Calculated properties

crystal & space group & theory & B_0 [GPa] & experiment \\
\hline
MAX-phase Ti2GeC & - & HSE06+D3 & 194 & bulk modulus = 211 GPa (298 K, compression) \\
NaCl-type SrSe & - & r²SCAN+D4 & 46 & bulk modulus = 45 GPa \\
Cs2CuCl4 & Pnma & r²SCAN+U+rVV10 & 17 & bulk modulus = 15 GPa \\
forsterite (Mg2SiO4) & Pnma & vdW-DF-cx & 121 & bulk modulus = 129.5 GPa (295 K, Voigt-Reuss-Hill average of measured elastic constants) \\
normal spinel Al2MgO4 & - & r²SCAN+rVV10 & 203 & bulk modulus = 194 GPa (300 K) \\
cubic CaRbF3 & - & LDA & 64 & bulk modulus = 50.33 GPa (cubic perovskite, 298 K, adiabatic, from single-crystal elastic constants, ultrasonic pulse) \\
niningerite (MgS) & - & HSEsol & 82 & bulk modulus = 78.9 GPa \\
PdCrO2 & R-3m & r²SCAN+U & 189 & - \\